formula & symmetry & functional & average volume per atom [Å^3/atom] & measured \\
\hline
CoPt₃Cu₄ & P1̄, triclinic & PBEsol & 12.9 & - \\
Hf₂MnIr₂NiAl₂ & P4̄m2, tetragonal & r2SCAN & 14.7 & - \\
TiRu₃P₂ & Pmc2₁, orthorhombic & r2SCAN & 13.4 & - \\
Ir₄Mg₃Si & Fmmm, orthorhombic & MACE-MPA-0 (machine-learned potential) & 14.3 & - \\
La₂TaNbO₈ & Cm, monoclinic & HSE06 & 13.6 & - \\
Ti8Zn & I4/mmm & r2SCAN & 16.9 & - \\
Ca₄Bi₄O₈IBr₃ & Cm, monoclinic & PBEsol & 19.8 & - \\
Ru₂GeSn & P4/mmm, tetragonal & optB88-vdW & 16.1 & - \\
Ba5Pb3O8 & I4mm & HSE06+D3 & 19.7 & - \\
CoPS₃ & C2/m, monoclinic & rev-vdW-DF2 & 17.3 & - \\
NiCo₃ & Pm3̄m, cubic & MACE-MPA-0 (machine-learned potential) & 10.9 & - \\
ZnGePAs & Cc & MACE-MPA-0 (machine-learned potential) & 21.9 & - \\
Mg₂Cd₄Se₅Te & Cm, monoclinic & HSE06 & 29.2 & - \\
CoB & I41/amd & r2SCAN & 7.6 & CoB (Pnma): volume = 7.86 Å³/atom (diffraction) \\
Pb₂SSe & P4/nmm, tetragonal & r2SCAN+SOC & 27.9 & - \\
Cd4SnSTe2Se2 & C2/m & PET-OMat-S (machine-learned potential) & 26.2 & - \\
Cs₂GeBrCl₄I & I4mm, tetragonal & PET-OMat-S (machine-learned potential) & 36.2 & - \\
KAlTi₂O₆ & C2/c, monoclinic & MACE-MPA-0 (machine-learned potential) & 15.3 & - \\
YZr₅N₆ & C2/m, monoclinic & r2SCAN & 12.4 & - \\
Ta₂IrNiSi₄ & Pm, monoclinic & r2SCAN & 14.4 & - \\
Li₂SeI₆ & R3̄, rhombohedral & HSE06+D3 & 33.7 & - \\
Pd₅Sn & C2/m, monoclinic & PBEsol & 15.3 & - \\
zinc blende ScN & - & r2SCAN+rVV10 & 14.4 & ScN (Fm-3m): volume = 10.94 Å³/atom (diffraction) \\
Li₈Rh₄Al₃Ga & P4̄3m, cubic & LAK & 13.6 & - \\